Calculated properties

gallium(II) oxide (space group Pbca)
functional: DFT-r2SCAN
computed band-gap energy: 2.38 eV

ZrGeO4 (space group I41/a)
functional: DFT-r2SCAN
density: 6.02 g/cm3
energy above the convex hull of competing phases: -15 meV/atom
E_coh per atom: 6.29 eV/atom

AlNbO3 (space group C2/m)
functional: DFT-r2SCAN
magnetization M: 0.00 μB per atom

SnIrTeSe6 (space group P-31m)
functional: r2SCAN+rVV10
density: 6.82 g/cm3
energy above the convex hull of competing phases: 14 meV/atom
E_coh per atom: 3.59 eV/atom

CsFeMoO5 (space group Pnma), element: O
functional: r2SCAN, with a core hole
site-averaged oxygen 1s XPS binding energy calculated with a core hole: 529.02 eV
largest O 1s core-level shift between any two sites: 0.99 eV

Ni3AgAs3 (space group P63/m)
functional: r2SCAN+rVV10
computed band-gap energy: 0.00 eV

ScCrTaO7 (space group P21/c)
functional: r2SCAN+rVV10
cell volume per atom: 13.6 Å³ per atom

YCo3Ti2N4 (space group P21/m)
functional: DFT-r2SCAN
cell volume per atom: 10.5 Å³ per atom

Zn3Be3Se4S2 (space group P1)
functional: DFT-r2SCAN
bulk modulus B: 76 GPa

Ca3Zr2As3 (space group I4/mmm)
functional: DFT-r2SCAN
cell volume per atom: 25.2 Å³ per atom

Cs2Au2Sn (space group I-42d)
functional: DFT-r2SCAN
magnetization M: 0.00 μB per atom

Li13Mn4(PO4)3P4 (space group I-42m)
functional: DFT-HSE06
computed band-gap energy: 1.81 eV

CuVF3 (space group F-43m)
functional: r2SCAN+U
max. atomic moment: 1.90 μ_B
magnetisation μ_0M: 0.41 T
magnitude of the spin polarization at the Fermi level: 100 %
FM stabilisation energy against the most favourable competing order: 7 meV per magnetic atom

TaCoAs2 (space group P63/mmc)
functional: DFT-r2SCAN
formation enthalpy: -0.39 eV/atom

Tl2Sb2TeSe2S (space group P-1)
functional: vdW-DF-cx
magnetization M: 0.00 μB per atom

Ca3ScAlSb4 (space group C2/m)
functional: DFT-r2SCAN
cell volume per atom: 29.0 Å³ per atom

Rb4Pd2O(AsO4)2 (space group P42/m)
functional: vdW-DF-cx
density: 4.63 g/cm3
energy above the convex hull of competing phases: 91 meV/atom

Ca2As (space group I4/mmm)
functional: the learned potential PET-MAD, at its own relaxed structure and not DFT's
volume V after geometry optimisation with a machine-learned force field: 27.06 Å³ per atom
MLFF-predicted E_form after MLFF relaxation: -1.116 eV/atom
ML-potential decomposition energy (negative if stable, all structures relaxed with the same potential): 37 meV/atom

chalcopyrite magnesium silicon nitride
functional: DFT-HSE06
computed smallest valence-to-conduction band separation at the same k-point: 4.96 eV
lab value: MgSiN2 (Pna21): smallest direct gap = 6.35 eV (film, optical transmittance)

GaTi2SiN5 (space group P21/c)
functional: DFT-r2SCAN
formation enthalpy: -1.29 eV/atom

Cr4TcMn5H10 (space group P4/m), (001) surface
functional: DFT-r2SCAN
γ_surf: 1.20 J/m²

Ir2WO6 (130) surface (space group Pbcn)
functional: DFT-r2SCAN
γ_surf: 1.35 J/m²

VMnC (space group Pna21), double counting: fixed, bands: pbesol, kelvin: 600
functional: PBEsol+DMFT at 600 K with a fixed double counting, paramagnetic
DMFT bandgap E_g in the PM phase: 0.0 eV
ratio of the DMFT effective mass to the band mass: 2.11
DMFT Sommerfeld coefficient per mole of formula units: 14.5 mJ/(mol K²)
largest screened local moment along one axis from paramagnetic DMFT: 1.10 μ_B
largest equal-time local moment along one axis in DMFT: 2.28 μ_B

Cu5AlO4 (space group P-1)
functional: DFT-r2SCAN
magnetization M: 0.00 μB per atom

AlMoO3 (space group R-3)
functional: DFT-r2SCAN
magnetization M: 0.00 μB per atom

CuZnGaS3 (space group I212121)
functional: DFT-r2SCAN
first-step O2 uptake by mass: 4.1 %

In2WO3 (space group R-3)
functional: DFT-r2SCAN
cell volume per atom: 16.2 Å³ per atom

Ni2Pd6H (space group Fm-3m), (100) surface
functional: DFT-r2SCAN
γ_surf: 1.64 J/m²

V4ZnSi3 (space group C2/m)
functional: DFT-r2SCAN
formation enthalpy: -0.45 eV/atom

corundum-type cobalt sesquioxide (01-12) surface, NSP calculation
functional: DFT-r2SCAN
ionisation energy: 5.61 eV

Sc2Pd5Bi3 (space group Cm)
functional: r2SCAN+rVV10
magnetization M: 0.00 μB per atom

Sc2W (space group P4/nmm)
functional: DFT-r2SCAN
formation enthalpy: 0.07 eV/atom